Task: estimate the GFN1-xTB (tight binding) result for Ge3Sn in C2/m (+3% shear strain between [001] and [010]).
Answer: elastic strain energy 2.098 meV per atom and shear stress component 0.795 GPa

Q: What does optB88-vdW give for 24R-SiC (+1.5% biaxial strain in the (0001) plane)?
A: The hole conductivity effective mass (directional harmonic mean) is 0.532 m_e.
As measured, unstrained SiC (α, P63mc) has a hole mass of 1 m_e (weighted average).

Task: estimate the PBEsol result for SnGaSbS<sub>4</sub> in I-4m2.
Answer: ΔH<sub>f</sub> -0.33 eV atom⁻¹

Task: estimate the PBEsol result for delta-MoN in P63mc (-1% uniaxial strain along [1-100]).
Answer: volume per atom 9.8 Å³/atom
Measurements on unstrained MoN (P63mc) find a volume of 10.01 Å³/atom (diffraction).

Task: estimate the PBEsol result for Ga<sub>2</sub>Al<sub>2</sub>B<sub>3</sub>As<sub>7</sub> in I-4m2 (+2.4% uniaxial strain along [100], other dimensions held).
Answer: avg. NN distance r<sub>NN</sub> 2.263 Å, minimum first-shell coordination distance d<sub>min</sub> of Ga 2.404 Å and longest center-to-vertex distance in the Ga coordination polyhedron 2.418 Å

Task: estimate the PBE result for ordered Zr<sub>0.5</sub>Ti<sub>0.5</sub>Ge in Pmma (+2% biaxial strain in the (001) plane).
Answer: electronic DOS in a window of about ±0.4 eV centered on the Fermi energy 0.596 states/eV per atom, elastic strain energy 8.443 meV per atom and mean biaxial stress (tension positive) 3.454 GPa

Task: estimate the PET-MAD-S 1.6 (machine-learned potential) result for defect chalcopyrite CdAl<sub>2</sub>S<sub>4</sub> in I-4.
Answer: volume per atom 22.7 Å³/atom
In the lab, CdAl2S4 (I-4) shows a volume of 22.82 Å³/atom (diffraction).

Task: estimate the HSE06@PBE result for the potassium mercury oxide K<sub>2</sub>HgO<sub>2</sub> in I4/mmm (-0.5% uniaxial strain along [110]).
Answer: calculated energy gap 3.57 eV